## vacancy-ordered double perovskite Cs$_{2}$TeI$_{6}$, sulfur on the iodine site, on 1 of 24 sublattice sites
DFT (PBEsol) results
remark: doubtful: the moment doesn't fit the electron count, so bands are partly filled on this k-mesh
calculated widest band gap in the vicinity of the Fermi level: 1.039 eV
calculated HOMO-LUMO energy gap ΔE$_{HL}$: 0.000 eV
expt.: undoped Cs2TeI6 (Fm-3m): optical gap 1.52 eV (optical)

## La1 Si3 Ta1, film with its surfaces parallel to the (11$\bar{2}$0) planes, ~9 Å thick, indexed on the ordered crystal's axes
HISS results
mean density of states in a window of roughly ±0.2 eV centred on E$_{F}$: 0.570 states/eV per atom

## ZrVCuAgGa4 [Pmm2]
WC results
mean density of states in a window of roughly ±0.4 eV centred on E$_{F}$: 0.646 states/eV per atom

## La1 Lu1 O3 [P3m1], (11$\bar{2}$0)-oriented surface, 5.6 Å thick
PET-OMat-S+D3(BJ) (machine-learned potential) results
surface formation energy: 1.4 J/m²

## Cr5 V1 [Cmmm], (010)-oriented surface, 6.0 Å thick
r²SCAN+rVV10 results
surface formation energy: 4.0 J/m²

## ordered Ba$_{0.5}$Ca$_{0.5}$Au [P4/mmm], (110)-oriented surface, 8.0 Å thick
r²SCAN+D4 results
mean density of states in a window of roughly ±0.2 eV centred on E$_{F}$: 0.699 states/eV per atom

## TiNb2Co8Al [Fmm2]
SevenNet-0 (machine-learned potential) results
bulk modulus B$_{0}$: 190 GPa

## Ag1 Nb1 O3 [P2$_{1}$/c]
DFT (r2SCAN) results
mean nearest-neighbour (NN) distance of silver for a coordination number of 3: 2.412 angstrom

## Nb2CrW2 [C2/m]
DFT (PBEsol) results
mean density of states in a window of roughly ±0.4 eV centred on E$_{F}$: 0.616 states/eV per atom
excess enthalpy over a mechanical mixture of C2/m Cr$_{3}$W$_{2}$ and C2/m Nb$_{3}$W$_{2}$: 24.07 meV atom⁻¹

## hcp Ag [P63/mmc], Sn substituting for Ag, 1 in 36
DFT (r2SCAN) results
remark: doubtful
mean density of states in a window of roughly ±0.4 eV centred on E$_{F}$: 0.253 states/eV per atom

## Co2 Ir1 Rh1 [I$\bar{4}$m2], (100)-oriented surface, 5.4 Å thick
HSEsol results
mean density of states in a window of roughly ±0.2 eV centred on E$_{F}$: 0.414 states/eV per atom
spin polarization ratio near the Fermi energy: -4.36 %
largest single-site spin moment (m$_{max}$): 2.274 μ_B

## HoCu2Si2 [I4/mmm]
hybrid DFT (HSE06) results
mean density of states in a window of roughly ±0.2 eV centred on E$_{F}$: 0.178 states/eV per atom
spin polarization ratio near the Fermi energy: 2.69 %
largest single-site spin moment (m$_{max}$): 4.035 μ_B
expt.: ordered moment 8.22 μB (for Ho, 4.2 K, neutron powder diffraction)